Calculated properties

[HISS] CsEuS2 (space group P63/mmc): total magnetic moment per atom = 1.5 μB/atom
[r2SCAN meta-GGA] 4H-Au (space group P63/mmc): V/N = 18 Å^3/atom [experiment: Au (Fm-3m): volume 16.88 Å³/atom (293 K, diffraction)]
[DFT (PBEsol)] TiNa2TeO6 (space group #146), -2.4% isotropic strain within the (0001) plane (remark: without LO-TO splitting): highest phonon wavenumber at q = 0 (without LO–TO splitting) = 699 cm⁻¹
[HSE06 hybrid DFT] GaYLa2 (space group #123): mean Fermi speed = 3.551 10⁵ m/s, Hill shear modulus = 30.15 GPa, Young's modulus E in the Hill approximation = 72.76 GPa, elastic stiffness constant C11 = 77.30 GPa, elastic stiffness constant C12 = 12.56 GPa, elastic stiffness constant C13 = 29.14 GPa
[PET-MAD-S 1.6 (machine-learned potential)] SrThBr6 (space group R-3) (remark: without LO-TO splitting): highest phonon wavenumber at q = 0 (without LO–TO splitting) = 185 cm⁻¹
[r2SCAN meta-GGA] Al4Ga2N3As3 (space group #8): near-Fermi-level density of states (DOS, window half-width ≈ 0.4 eV) = 0.050 states/eV per atom
[WC] Cs2PdSe2 (space group Immm), on the lattice of Cs2PdS2: theoretical lowest direct band-gap energy E_dir = 1.450 eV
[r2SCAN50] SrTa2S5O (space group Cm), +1% uniaxial strain along [001]: theoretical electronic band gap = 4.5 eV
[DFT-LDA] CdCa4SrSe6 (space group #12): theoretical lowest direct band-gap energy E_dir = 1.713 eV
[DFT (PBEsol)] PbKCsF6 (space group #156), -3% (0001) biaxial strain, out-of-plane dimension fixed: strain-induced change in total energy = 6.498 meV atom⁻¹, average in-plane stress (σ_xx + σ_yy)/2 (tensile > 0) = -2.075 GPa
[SevenNet-l3i5 (machine-learned potential)] RbAgF2 (space group R-3m): frequency of the lowest Γ-point optical mode (negative values denote imaginary frequencies) = 69.41 cm⁻¹
[r2SCAN meta-GGA] WY6O12 (space group #148), +1.2% uniaxial deformation along [0001]: strain-induced change in total energy = 1.300 meV atom⁻¹, uniaxial stress σ (positive in tension) = 2.537 GPa
[DFT-LDA] MnTe (space group #36), +2.4% isotropic strain within the (100) plane: largest atomic spin magnetic moment = 4.503 μB [experiment: unstrained MnTe (P63/mmc): ordered moment 4.35 μB (single crystal, for Mn, single-crystal neutron diffraction at 90 K)]
[r2SCAN meta-GGA] MoTa2V3C6 (space group #99): E_form = -0.5 eV atom⁻¹
[HSE06+D3(BJ)] YHCl2 (space group #194) (remark: without LO-TO splitting): highest phonon wavenumber at q = 0 (without LO–TO splitting) = 1289 cm⁻¹
[HSE06 hybrid DFT] Pt5W (space group #189) (remark: without LO-TO splitting): highest phonon wavenumber at q = 0 (without LO–TO splitting) = 189 cm⁻¹
[optB88-vdW] Al2Cu2SeSTe2 (space group #5), +3% uniaxial deformation along [010]: strain-induced change in total energy = 2.859 meV atom⁻¹, uniaxial stress σ (positive in tension) = 1.313 GPa
[HSE06 hybrid DFT] AgYSe2 (space group #12): theoretical electronic band gap = 2.6 eV
[PET-MAD-S 1.6 (machine-learned potential)] RbCsGeCl4 (space group #107): highest Γ-point phonon frequency of the simulation cell = 199.9 cm⁻¹
[DFT (PBEsol)] CaCdAl4 (space group F-43m): theoretical electronic band gap = 0.0 eV
[PBEsol+D3(BJ)] Al2CuAuSe4 (space group #82): E_form = -0.4 eV atom⁻¹
[DFT-LDA] Hf2LiN3 (space group #164): harmonic average of the effective mass of holes over crystal directions = 0.739 mₑ
[DFT (PBEsol)] Ag3K3As2 (space group #166) (remark: doubtful): orientationally averaged electronic relative permittivity ε_r,∞ = 8.638, direction-averaged n(0) = 2.939
[PET-OMat-S (machine-learned potential)] Al3B2As5 (space group #160), -1.2% isotropic strain within the (10-10) plane: frequency of the lowest Γ-point optical mode (negative values denote imaginary frequencies) = 49.79 cm⁻¹
[PET-MAD-S 1.6 (machine-learned potential)] Tl5Cl2Br3 (space group #12): Hill shear modulus = 5.73 GPa, Young's modulus E in the Hill approximation = 15.65 GPa, Hill-averaged Poisson ratio = 0.365, speed of sound (longitudinal, polycrystalline) = 2.082 km s⁻¹, isotropic aggregate V_S = 0.960 km s⁻¹, elastic-constant Debye temperature T_D = 97.91 K
[HSE06 hybrid DFT] Sc3NiCu2 (space group P4/mmm): near-Fermi-level density of states (DOS, window half-width ≈ 0.2 eV) = 0.593 states/eV per atom
[DFT (PBEsol)] Ga2AlMo3Sb3 (space group #42), -2.4% isotropic strain within the (100) plane (remark: without LO-TO splitting): highest phonon wavenumber at q = 0 (without LO–TO splitting) = 353 cm⁻¹
[HSE06 hybrid DFT] RhCdF6 (space group #148), with the lattice vectors of HgRhF6: largest atomic spin magnetic moment = 0.799 μB
[SevenNet-0+D3(BJ) (machine-learned potential)] zinc-blende BeS (space group F-43m), +1.5% biaxial strain in the (110) plane: V/N = 14 Å^3/atom
[HSE06 hybrid DFT] Sn2O3 (space group #14): theoretical electronic band gap = 2.1 eV
[HSE06 hybrid DFT] YK2O6Cl (space group #225): theoretical electronic band gap = 2.6 eV
[PET-OMAD-S (machine-learned potential)] Al2CaSe4 (space group #97): V/N = 24 Å^3/atom